DFT results

Calculations on Ge4RuP4 (space group P1) with TPSS (remark: doubtful: it includes the strain energy of another functional's geometry) yield a formation energy from the elements of -0.2 eV/atom.
Calculations on η-AuSn4 (space group Ccce) (under uniaxial strain of -3% in the [100] direction) with DFT (PBEsol) yield a near-Fermi-level density of states (DOS, window half-width ≈ 0.2 eV) of 0.423 states/eV per atom and a uniaxial stress σ (positive in tension) of -2.287 GPa.
Calculations on Cd4SnSe5 (space group I4/mmm) with TM yield a near-Fermi-level density of states (DOS, window half-width ≈ 0.2 eV) of 0.145 states/eV per atom.
With evGW0@r2SCAN, we obtain for GaAl5PAs5 (space group P3m1) (+2.4% equibiaxial strain in (0001)) a computed bandgap energy of 2.0 eV.
With DFT (PBEsol), we obtain for CsNaZn2P2 (space group P-3m1) (remark: without LO-TO splitting) a top zone-centre optical mode of 329 cm-1.
With PET-OMAD-S (machine-learned potential), we obtain for BaGa3Sn (space group I4mm) (remark: without LO-TO splitting) a top zone-centre optical mode of 174 cm-1.
Calculations on CsLiCu2Br4 (space group I222) (+1% [100] uniaxial strain, lateral dimensions fixed) with hybrid DFT (HSE06) yield a computed bandgap energy of 3.7 eV.
With DFT (r2SCAN), we obtain for ordered Mg0.5Hg0.5O (space group R-3m) (under uniaxial strain of +1.2% in the [0001] direction) (remark: doubtful: two programs disagree under PBEsol) a min. O–1NN distance of 2.007 Å.
Calculations on LaCoH6 (space group R-3m) (-1% biaxial strain in the (0001) plane) with DFT (r2SCAN) yield a lowest zone-center optical phonon frequency (negative if imaginary) of 104.0 cm-1, a mean clamped-ion dielectric constant of 6.520, a n_avg (long-wavelength limit, mean over directions) of 2.554 and a birefringence n_∥ − n_⊥ relative to the optic axis of 0.052.
Calculations on CuAl2S3Br (space group Cm) with DFT (PBEsol) yield a mean clamped-ion dielectric constant of 5.505 and a n_avg (long-wavelength limit, mean over directions) of 2.346.
With DFT (PBEsol), we obtain for SrPd2Au (space group R-3m) a directionally averaged resistivity–mean free path product of 14.40 10⁻¹⁶ Ω m², a ρλ figure of merit for basal-plane transport of 10.84 10⁻¹⁶ Ω m², an out-of-plane (c-axis) ρλ product of 41.81 10⁻¹⁶ Ω m² and a Hill-averaged Poisson ratio of 0.306.
Calculations on Ta2MoGa (space group P4/mmm) with DFT (r2SCAN) yield an electrical resistivity at 300 K of 28 μΩ·cm.
With r2SCAN+D3(BJ), we obtain for Y4Ge2Br3Cl (space group Cm) a formation energy from the elements of -1.9 eV/atom.
With hybrid DFT (HSE06), we obtain for WP2 (space group C2/m) (-3% biaxial strain in the (100) plane) a cell volume per atom of 14 Å^3/atom. In the lab, unstrained WP2 (C2/m) shows a volume of 14.60 Å³/atom (diffraction).
With BLYP, we obtain for ScRhGa5 (space group P4/mmm) a cell volume per atom of 19 Å^3/atom.
Calculations on BeZn4SSe4 (space group R3m) with LDA+U yield a computed bandgap energy of 1.8 eV.
With DFT (PBEsol), we obtain for Ca2SrHf2O7 (space group I4/mmm) a lowest zone-center optical phonon frequency (negative if imaginary) of -117.0 cm-1, a mean clamped-ion dielectric constant of 4.294, a n_avg (long-wavelength limit, mean over directions) of 2.072 and a birefringence n_∥ − n_⊥ relative to the optic axis of 0.032.
Calculations on Be3ZnSeTe3 (space group Pm) (-1% biaxial strain in the (100) plane) with hybrid DFT (HSE06) yield a lowest zone-center optical phonon frequency (negative if imaginary) of 57.51 cm-1.
With hybrid DFT (HSE06), we obtain for chalcopyrite zinc germanium phosphide (space group I-42d) ((110)-plane biaxial strain: +1%, cell clamped out of plane) a computed bandgap energy of 2.0 eV. As measured, unstrained ZnGeP2 (I-42d) has a band gap of 2.0 eV (single crystal, absorption edge and electroreflectance).
Calculations on Ta2WMoP4 (space group Amm2) with DFT (PBEsol) yield a formation energy from the elements of -0.8 eV/atom.
Calculations on ordered TaGe0.5Si1.5 (space group Cm) (at the lattice parameters of W2GeSi3) with r2SCAN+SOC yield a near-Fermi-level density of states (DOS, window half-width ≈ 0.2 eV) of 0.243 states/eV per atom.
Calculations on MgTe (space group P42/mnm) with hybrid DFT (HSE06) yield a computed smallest valence-to-conduction band gap at the same k-point of 3.275 eV. Experimentally, MgTe (F-43m) has a band gap of 3.5 eV (quoted in the Experimental column of Table 1).
Calculations on Pb2Cd3SSe4 (space group Imm2) with optB86b-vdW yield a m_e* of 0.23 m₀.
With DFT-LDA, we obtain for Cd4ZnSTe4 (space group R3m) a formation energy from the elements of -0.4 eV/atom.
With hybrid DFT (HSE06), we obtain for SrIr2O6 (space group P-31m) (shear strain of +5.4% between the [11-20] and [1-100] directions) a maximum local spin moment of 0.001 μB.
Calculations on Sr4SbBiO (space group I4mm) with SevenNet-0 (machine-learned potential) yield a formation energy from the elements of -1.5 eV/atom.
Calculations on ordered RuAl0.5Ga0.5 (space group P4/mmm) with PET-OMat-S (machine-learned potential) (remark: without LO-TO splitting) yield a top zone-centre optical mode of 316 cm-1.
With DFT (r2SCAN), we obtain for BiNbO4 (bismuth niobate) (space group Cmc21) ((001)-plane biaxial strain: +2%, cell clamped out of plane) (remark: without LO-TO splitting) a top zone-centre optical mode of 874 cm-1. In the lab, unstrained BiNbO4 (Pnna) shows a highest zone-centre phonon of 894 cm⁻¹ (powder, Raman scattering at room temperature).
With DFT (r2SCAN), we obtain for RbTaF6 (rubidium hexafluorotantalate) (space group Fm-3m) (under uniaxial strain of +2% in the [111] direction) a mean clamped-ion dielectric constant of 1.655, a n_avg (long-wavelength limit, mean over directions) of 1.287 and a birefringence n_∥ − n_⊥ relative to the optic axis of 0.002.
With DFT (PBEsol), we obtain for K2PbSSe (space group P21/m) a static ε_r of 10.
With r2SCAN+D4, we obtain for Mg3ZnSTe3 (space group R3m) a cell volume per atom of 29 Å^3/atom.
With HISS, we obtain for Be2Ta (space group P6/mmm) (at the lattice parameters of Be2Zr) a near-Fermi-level density of states (DOS, window half-width ≈ 0.2 eV) of 0.288 states/eV per atom and an average v_F of 6.565 10⁵ m/s.